{"compound": "ordered Cd0.25Hg0.25Zn0.5Se", "space_group": "I-4", "method": "evGW0@r2SCAN", "computed Eg [eV]": 1.5}
{"compound": "AgCuNiSnTe4", "space_group": "I-4", "method": "LDA", "electronic DOS in a window of about ±0.2 eV centered on the Fermi energy [states/eV per atom]": 0.667}
{"compound": "LiO2RbZn", "space_group": "I-4m2", "method": "r2SCAN+D3(BJ)-ATM", "mean high-frequency relative permittivity": 3.266, "mean long-wavelength refractive index": 1.807, "double refraction (ne − no)": -0.084}
{"compound": "MoNbSi2", "space_group": "Imm2", "method": "PET-OMat-S (machine-learned potential)", "incompressibility [GPa]": 175}
{"compound": "O6PbPdPt2", "space_group": "Cmmm", "method": "GAM", "lowest q = 0 optical phonon frequency ν_opt (minus sign if imaginary) [cm^-1]": 71.10}
{"compound": "Pd2PtSi2", "space_group": "P4/mbm", "method": "MACE-MPA-0 (machine-learned potential)", "incompressibility [GPa]": 169}
{"compound": "CaGeP2O8", "space_group": "C2/m", "method": "r²SCAN", "computed minimum direct band gap [eV]": 5.144}
{"compound": "ClS2ScSr", "space_group": "C2/m", "method": "r²SCAN", "orientationally averaged effective hole mass (harmonic average) [m_0]": 0.791}
{"compound": "Ga6P4AsSb", "space_group": "P3m1", "method": "r²SCAN", "mean atomic volume [Å3/atom]": 22}
{"compound": "ZrWO4", "space_group": "Pc", "method": "PET-OMat-S (machine-learned potential)", "shear modulus (VRH average) [GPa]": 94.98, "Hill-averaged Young's modulus [GPa]": 248.0, "isotropic Poisson ratio (VRH)": 0.305, "longitudinal wave velocity of the polycrystalline aggregate [km/s]": 6.536, "transverse sound velocity vt of the polycrystalline aggregate [km/s]": 3.460, "elastic-constant Debye temperature TD [K]": 505.4}
{"compound": "Cu3Zn", "space_group": "P4/mmm", "method": "r2SCAN+SOC", "ΔEf [eV atom⁻¹]": 0.0, "experiment": "Cu3Zn (phase not stated): formation enthalpy = -30.1 kJ/mol (298 K)"}
{"compound": "Hf2MnV3", "space_group": "R-3m", "method": "HSE06", "mean atomic volume [Å3/atom]": 15}
{"compound": "ordered LaBr2I0.5Cl0.5", "space_group": "Amm2", "system": "shear strain of +2.4% between the [010] and [100] directions", "method": "r²SCAN", "E_strain [meV/atom]": 1.122, "shear stress component [GPa]": 0.440}
{"compound": "BiInPt2Ti2", "space_group": "I-42d", "method": "evGW@r2SCAN", "computed Eg [eV]": 1.0}
{"compound": "InY2Zn", "space_group": "P4/mmm", "system": "-2.4% [001] uniaxial strain", "method": "MACE-MPA-0 (machine-learned potential)", "remark": "without LO-TO splitting", "top zone-centre optical mode [cm^-1]": 143}
{"compound": "Ag2HgSnS4", "space_group": "I-42m", "method": "PET-OMat-S (machine-learned potential)", "ΔEf [eV atom⁻¹]": -0.2}
{"compound": "PbTe5Zn4", "space_group": "Imm2", "method": "SG4", "mean atomic volume [Å3/atom]": 31}
{"compound": "AgCu5", "space_group": "P-6m2", "method": "r²SCAN", "mean atomic volume [Å3/atom]": 13}
{"compound": "CuPt-ordered In0.5Ga0.5P", "space_group": "R3m", "system": "+3% biaxial (10-10) strain at constant perpendicular cell length", "method": "PBEsol", "E_strain [meV/atom]": 20.36, "mean biaxial stress (tension positive) [GPa]": 4.707}
{"compound": "Ge2PV6", "space_group": "P-62m", "method": "r²SCAN", "ΔEf [eV atom⁻¹]": -0.5}
{"compound": "CaHg2Zn2Te5", "space_group": "R3m", "method": "r²SCAN", "ΔEf [eV atom⁻¹]": -0.6}
{"compound": "GaIrLiTa", "space_group": "F-43m", "method": "HSE06", "remark": "doubtful: it includes the strain energy of another functional's geometry", "ΔEf [eV atom⁻¹]": -0.7}
{"compound": "Ga3P2Sb", "space_group": "I-4m2", "system": "+2.4% biaxial (001) strain at constant perpendicular cell length", "method": "HSE06", "computed minimum direct band gap [eV]": 1.065, "experiment": "Ga3P2Sb (alloy, F-43m): band gap = 1.65 eV (film)"}
{"compound": "ordered In0.25Ga0.5Al0.25P0.75Sb0.25", "space_group": "Cm", "method": "r2SCAN+D3(BJ)", "remark": "doubtful: it includes the strain energy of another functional's geometry", "ΔEf [eV atom⁻¹]": -0.4}
{"compound": "ordered Hf0.5Ti0.5Rh3", "space_group": "P4/mmm", "method": "BEEF-vdW", "mean atomic volume [Å3/atom]": 15}
{"compound": "SrV2PdS8", "space_group": "P-3", "method": "PBEsol", "remark": "doubtful", "orientationally averaged effective hole mass (harmonic average) [m_0]": 0.875}
{"compound": "AlMg5Pd", "space_group": "P4/mmm", "method": "PBEsol", "ΔEf [eV atom⁻¹]": -0.2}
{"compound": "CuGa2Mo2Ni2Ru", "space_group": "C222", "method": "PBEsol", "lowest q = 0 optical phonon frequency ν_opt (minus sign if imaginary) [cm^-1]": 57.30}
{"compound": "ordered In0.8Ga0.2Sb", "space_group": "Imm2", "method": "SCAN+rVV10", "remark": "doubtful: it includes the strain energy of another functional's geometry", "ΔEf [eV atom⁻¹]": -0.1}
{"compound": "CoSiTi", "space_group": "P4/nmm", "method": "PBEsol+DMFT", "maximum long-time d-shell magnetic moment in the paramagnetic phase [μ_B]": 0.181, "largest unscreened (instantaneous) d-shell local moment [μ_B]": 1.625, "m*/m_band": 1.254}
{"compound": "Cu3GaZr2", "space_group": "R-3m", "method": "r²SCAN", "remark": "doubtful", "highest spin moment of any atom [μ_B]": 0.854}
{"compound": "BeCsF5Mg", "space_group": "P1", "method": "HSE06", "remark": "without LO-TO splitting", "top zone-centre optical mode [cm^-1]": 938}